Compound	Space group	Case	Functional	Remark	Result	experiment
Sb2O2Te	R3m	-	rev-vdW-DF2	-	ΔEf -0.6 eV atom⁻¹	-
Cd1 O2 Sn1	P4mm	-	DFT (LDA)	-	average DOS within approximately ±0.4 eV of the Fermi level 0.304 states/eV per atom	-
Mo3 N6 Nb1 Ti2	P3m1	under 5 GPa	DFT-PBE	-	ΔV/V -1.556 %	-
H2 K1 O3 P1 S1	Cm	biaxially strained by +3% in the (100) plane	DFT-PBEsol	-	low-frequency dielectric constant 7	-
Mg2 O3 Zn1	P-3m1	-	DFT-PBEsol	-	softest optical mode frequency at q = 0 (negative if unstable) 142.7 cm^-1; mean electronic dielectric constant ε∞ 3.720; static refractive index n(0) averaged over directions 1.929; birefringence (ne − no) -0.021	-
Au1 Cu1 Li4 Sb2	R3m	biaxially strained by +3% in the (0001) plane	optB88-vdW	-	strain energy 11.68 meV atom⁻¹; mean in-plane normal stress in the tension-positive convention 3.399 GPa	-
C	-	sheet, +0.8% biaxial strain in its plane	SCAN	without LO-TO splitting	highest phonon wavenumber at q = 0 (without LO–TO splitting) 1542 cm^-1	-
double perovskite Ba2CoMoO6	-	under 4.5 GPa	PBE+U	-	magnetic moment 0.3 μB/atom	-
anatase-type SnO2	I41/amd	-	PW91	-	second-order elastic constant C33 163.1 GPa; second-order elastic constant C44 28.95 GPa; Poisson's ratio νH in the Hill approximation 0.354; polycrystalline longitudinal elastic wave velocity vl 5.604 km/s; polycrystalline shear wave velocity 2.661 km/s; Debye temperature from elastic wave velocities 363.4 K	SnO2 (P42/mnm): Poisson's ratio 0.291 (polycrystal, 293 K), Debye temperature 570 K; SnO2 (cassiterite, P42/mnm): longitudinal speed of sound 6.95 km/s (mean value for mineral); SnO2 (rutile, P42/mnm): transverse speed of sound 3.75 km/s (polycrystal)
Co1 Fe2 Pd5	P4/mmm	biaxially strained by +1.5% in the (100) plane	PET-OMat-S (machine-learned potential)	-	mean atomic volume 14 Å³/atom	-
N4 O1 S1 Si2 Ti2	Cm	biaxially strained by -1.5% in the (001) plane	MACE-MPA-0+D3(BJ) (machine-learned potential)	-	strain energy 5.360 meV atom⁻¹; mean in-plane normal stress in the tension-positive convention -4.496 GPa	-
C3 Mo2 Nb3 W1	P3m1	-	DFT-r2SCAN	-	ΔEf -0.4 eV atom⁻¹	-
Ba1 Mg1 O7 Te2	Ama2	+3% uniaxial strain parallel to [100]	DFT-PBE	-	strain energy 6.897 meV atom⁻¹; σ (uniaxial, tension positive) 5.100 GPa	-
TaNb3C4	C2/m	at 4.5 GPa	PET-MAD-S 1.6 (machine-learned potential)	-	mean atomic volume 11 Å³/atom	-
ordered SrHf0.5Zr0.5O3	I4/m	biaxially strained by +1.6% in the (001) plane	DFT-PBEsol	-	mean atomic volume 14 Å³/atom	-
ordered Ga0.2Al0.8P	I-4m2	biaxially strained by -1% in the (001) plane	DFT-PBE	-	strain energy 1.756 meV atom⁻¹; mean in-plane normal stress in the tension-positive convention -1.326 GPa	-
Fe5 Pd3 Pt2	R-3m	cell parameters taken from Fe5Mn3Pt2	DFT-PBE	-	magnetic moment 1.6 μB/atom	-
In1 S1	-	atomically thin sheet, uniaxially strained in-plane by +0.75%, normal to a shortest lattice vector	DFT-PBEsol	doubtful	direction-averaged hole mass mh (harmonic mean) 3.464 m_e	-
Cr1 Fe1 Te2	P-3m1	-	DFT-PBE	-	magnetic moment 1.0 μB/atom	-
ordered Sn0.25Ge0.25Si0.5O2	P1	biaxially strained by +3% in the (001) plane	DFT-PBE	-	mean atomic volume 18 Å³/atom	-
ordered W0.5Mo0.5Te0.5Se1.5	P1	-	optB88-vdW	-	direction-averaged hole mass mh (harmonic mean) 1.061 m_e	-
Mg2AlTaO6	Fm-3m	-	PW91	-	CBM effective mass 0.32 m_e	-
Li2GeTeO6	R3	+1% biaxial strain in the (0001) plane	PBE+D3(BJ)	-	direction-averaged hole mass mh (harmonic mean) 2.211 m_e	-
Mg2 O4 Si1	C2/m	under 7.5 GPa	SCAN	-	calculated band gap 5.7 eV	Mg2 O4 Si1 (forsterite, Pnma) at ambient pressure: band gap 7.8 eV
GeHfO4	P21	-	AM05	doubtful	direction-averaged hole mass mh (harmonic mean) 2.801 m_e	-
Hf2 Nb1 O8 Ti1	P2	-	DFT-PBE	doubtful: it includes the strain energy of another functional's geometry	ΔEf -3.1 eV atom⁻¹	-
Bi2 In1 O6 Sc1	R3	applied [0001]–[11-20] shear of +2.25%	DFT-r2SCAN	doubtful	CBM effective mass 0.73 m_e	-
NiTiO3	R3c	+2% biaxial strain in the (0001) plane	PBE+U	-	magnetic moment 0.0 μB/atom	unstrained NiTiO3 (R-3): saturation moment per atom 0.446 μB (in a saturating field, 1.5 K, pulsed-field magnetisation)
Al2InGaO6	P-6m2	-	MACE-MPA-0+D3(BJ) (machine-learned potential)	-	softest optical mode frequency at q = 0 (negative if unstable) -213.8 cm^-1	-
Cs2 N2 Se1 Zn3	P6/mmm	-	rSCAN	-	calculated direct band gap 0.551 eV	-
ordered Ta0.8Nb0.2C	I4/mmm	-	TPSS	-	average DOS within approximately ±0.2 eV of the Fermi level 0.322 states/eV per atom	-
Au2 In1	P63/mmc	-	MACE-MPA-0 (machine-learned potential)	without LO-TO splitting	highest phonon wavenumber at q = 0 (without LO–TO splitting) 135 cm^-1	-